Computed values

With vdW-DF-cx, we obtain for the (100) facet of orthorhombic LuScO₃ in Pnma (8.4 Å thick film) an ionization potential (IP) of 5.76 eV.

With EAM (force field), we obtain for the (010) facet of monoclinic Ag₄Al₃ in Cm (7.4 Å thick film) a surface energy σ of 1.12 J m-2.

Calculations on the (100) facet of triclinic Ta₈Nb₅ in P1̄ (15.7 Å thick film) with r2SCAN meta-GGA yield an average nearest-neighbor distance ⟨d_NN⟩ of 2.761 Å, a slab thickness d between the centres of the outermost atoms of 14.81 Å and a shortest interatomic distance of 2.570 Å.

Calculations on Nb14MoIn in P4/mmm with DFT-LDA yield a D(E) averaged from about 0.4 eV below to about 0.4 eV above E_F of 1.091 states/eV per atom.

With r2SCAN+rVV10, we obtain for Li2CdCoN2 in Cm (remark: doubtful: a missing or small moment may come from starting with too little spin, or none) a D(E) averaged from about 0.4 eV below to about 0.4 eV above E_F of 0.440 states/eV per atom.

Calculations on the (100) facet of orthorhombic Ca₂Zn₃ in Immm (8.8 Å thick film) with HSEsol yield a D(E) averaged from about 0.2 eV below to about 0.2 eV above E_F of 0.504 states/eV per atom.

With DFT-LDA, we obtain for rhombohedral Ti₂V₃Fe in R3̄m (remark: doubtful: it includes the strain energy of another functional's geometry) a formation enthalpy of -0.18 eV per atom.

With OFR2, we obtain for the (010) facet of monoclinic NaSO₂Br in P2₁/m (11.0 Å thick film) an E_vac − E_CBM of 4.55 eV.

With HSE06 hybrid DFT, we obtain for SrTa4O11 in P6322 a formation enthalpy of -3.06 eV per atom.

With DFT-LDA, we obtain for a (101) thin film of Fe₂Co₂Pd (thickness ≈ 11 Å, indices referred to the ordered cell, Mn substituted for the outermost Co) a net magnetization of 2.02 Bohr magnetons per atom.

In the lab, TiPd (Pm-3m) shows a volume of 16.08 Å³/atom (diffraction). Calculations on B19′ TiPd with PET-OMat-S (machine-learned potential) yield a volume of 15.7 Å³ per atom.

Calculations on the (010) facet of monoclinic Y₆AsSb₅ in C2/m (12.8 Å thick film) with HSE06 hybrid DFT yield an electron work function of 4.12 eV.